Calculated properties

TaMoSSe₃ [P3̄m1, no. 164], pressurized to 8 GPa by rVV10 -> cell volume per atom 19.1 Å3/atom
Ta4VMn5 [P4/mmm] by PET-OMat-S (machine-learned potential) -> minimum optical phonon frequency ω_min at the Γ point (imaginary modes negative) 50.02 1/cm
CdHg₃S₄ [P4̄3m, no. 215] by HSE06 hybrid DFT -> computed smallest valence-to-conduction band gap at the same k-point 0.803 eV
B1 BeO by N12 -> cell volume per atom 5.8 Å3/atom [lab value: BeO (P63mc): volume 6.90 Å³/atom (diffraction)]
Hf₂ZrVO₈ [P4̄2m, no. 111] by r2SCAN meta-GGA -> crystallographic density Dx 8.143 g cm⁻³, avg. NN distance rNN 1.973 Å, length of lattice vector a 5.045 Å, unit-cell edge length c 5.024 Å, mean V-site bond distance (CN = 4) 1.835 Å
WSn2S5Se [P3m1] by vdW-DF3-opt2 -> cell volume per atom 21.6 Å3/atom
Pd₂Cu₁₃ [P1̄, no. 2], +3% isotropic strain within the (001) plane by HSE06 hybrid DFT -> electronic DOS in a window of about ±0.4 eV centered on the Fermi energy 0.232 states/eV per atom
Zn₅Te₂SSe₂ [P1, no. 1], P1 ordering, 61% unlike pairs by HSE06 hybrid DFT -> computed band gap 2.26 eV
Ba₆Zn₂HgIn₃ [Immm, no. 71] by HSE06 hybrid DFT -> computed band gap 0.00 eV
alpha-Ta₃Ge, -1.5% isotropic strain within the (001) plane by GGA-PBEsol -> cell volume per atom 16.7 Å3/atom
XeC₂O₄F₂ [C2/m, no. 12], pressurized to 1.5 GPa by rVV10 -> longest O bond length in the first coordination shell 1.172 Å, ΔV/V0 -9.041 %
ZrP2O6H2 [P-3m1], +0.8% biaxial strain in the (0001) plane by HSE06+D3 -> computed band gap 6.05 eV
Ta₄AlW₅ [P4/mmm, no. 123], -2.4% isotropic strain within the (100) plane by MACE-MPA-0 (machine-learned potential) -> cell volume per atom 16.3 Å3/atom
Cu₄I₃Cl [P4̄3m, no. 215] by GLLB-SC -> electron effective mass 0.21 m_0
MoIr₃Co₂ [P6̄m2, no. 187] by r2SCAN meta-GGA -> electronic DOS in a window of about ±0.2 eV centered on the Fermi energy 0.626 states/eV per atom, spin polarization around the Fermi energy -29.12 %, maximum spin magnetic moment on a single atom 2.028 μ_B
MgNi₂Al [Fm3̄m, no. 225] by PBEsol+DMFT -> maximum long-time d-shell magnetic moment in the paramagnetic phase 0.072 μ_B, largest equal-time local magnetic moment of any d shell 0.914 μ_B, mass enhancement m*/m 1.244
Ir₄Fe [C2/m, no. 12], pressurized to 8 GPa by BEEF-vdW -> net magnetic moment μ 0.00 μB/atom
HfZr₄Hg [P4/mmm, no. 123] by PET-OMat-S (machine-learned potential) -> enthalpy of formation -0.05 eV per atom
Hf₃Zr₃CoBi₂ [P6̄2m, no. 189], -0.5% isotropic strain within the (0001) plane by PET-MAD-S 1.6 (machine-learned potential) -> strain energy Es 0.650 meV atom⁻¹, mean biaxial stress (tension positive) -0.959 GPa
YSc₄GaN₆ [P3m1, no. 156] by r2SCAN meta-GGA -> elastic tensor component C13 94.45 GPa, elastic tensor component C33 426.1 GPa, elastic tensor component C44 113.3 GPa, polycrystalline Poisson's ratio ν (Hill average) 0.248, longitudinal sound velocity vl (polycrystalline) 8.558 km s⁻¹, aggregate shear-wave velocity VS 4.951 km s⁻¹
Sc₄RuIr [I422, no. 97], pressurized to 4 GPa by PET-OMat-S (machine-learned potential) -> arithmetic mean of the Voigt and Reuss shear moduli 29.05 GPa, Young's modulus (Voigt–Reuss–Hill average) 80.21 GPa, elastic tensor component C11 158.4 GPa, elastic tensor component C12 106.8 GPa, elastic tensor component C13 68.89 GPa, elastic tensor component C33 202.1 GPa
NpSi [P2₁/m, no. 11], +3% isotropic strain within the (100) plane by GGA-PBEsol -> electronic DOS in a window of about ±0.4 eV centered on the Fermi energy 2.309 states/eV per atom, maximum spin magnetic moment on a single atom 3.207 μ_B, strain energy Es 21.82 meV atom⁻¹, mean biaxial stress (tension positive) 5.364 GPa
Mn3Pt4Cu [P4/mmm] by HSE06 hybrid DFT (remark: not the ground state; doubtful: it relaxed to a cell whose proportions differ from the given one's by over 8%) -> enthalpy of formation -0.66 eV per atom
Hf₆Zn₄CdSi [Cmmm, no. 65] by r2SCAN meta-GGA -> bulk modulus K 117 GPa